DFT results

Q: What does HLE17 give for As2S2Se (R3m) (-1% biaxial strain in the (0001) plane) (remark: doubtful)?
A: The directionally averaged hole effective mass (harmonic mean) is 1.197 mₑ.

Q: What does TM give for Fe2USi2 (I4/mmm) (remark: doubtful)?
A: The V/N is 14.1 Å^3/atom.

Task: estimate the HSE06 result for Sc2FeGa4Sn2 (I4/mmm).
Answer: calculated energy gap 0.00 eV

Task: estimate the HISS+SOC result for Pd2AlGe (P21/c) (on the lattice of Pd2AlSn).
Answer: electronic DOS in a window of about ±0.4 eV centered on the Fermi energy 0.248 states/eV per atom

Task: estimate the rVV10 result for Sn2ZnS3 (I4/mmm).
Answer: lowest q = 0 optical phonon frequency ν_opt (minus sign if imaginary) -133.1 cm^-1

When CuInSe1.5S0.5 (alloy, I-42d) is measured, the band gap is 1.1 eV (film, 295 K, optical transmission).
Task: estimate the HSEsol result for Cu2In2SSe3 (P1).
Answer: calculated minimum direct band gap 0.762 eV

Task: estimate the OFR2 result for PdTa (P4/nmm) (-1.5% biaxial strain in the (001) plane).
Answer: electronic DOS in a window of about ±0.2 eV centered on the Fermi energy 0.533 states/eV per atom, Fermi velocity averaged over the Fermi surface 4.570 10⁵ m/s, strain energy 7.470 meV atom⁻¹ and half-trace of the in-plane stress tensor (compression negative) -4.639 GPa

Task: estimate the r2SCANh result for GeAs4S7 (P-3m1).
Answer: calculated energy gap 1.02 eV

Q: What does SCAN+rVV10 give for Hg3PbTe4 (R3m)?
A: The calculated energy gap is 0.00 eV.

Task: estimate the SOGGA result for FeTa4P (P4/mcc) (-1.2% biaxial strain in the (001) plane).
Answer: R(589 nm) 55.46 %, refractive index n (λ = 589 nm) 4.421, absorption index k at 589 nm 3.211, refractive index n (λ = 193 nm) 2.044 and absorption index k at 193 nm 2.523

Q: What does rVV10 give for C16H11BrO (P2_1/c) (at 1.5 GPa) (remark: doubtful)?
A: The m_e* is 5.20 mₑ.

Q: What does CAM-B3LYP give for C4Cl4S3 (P-1) (at 3 GPa)?
A: The calculated minimum direct band gap is 5.885 eV.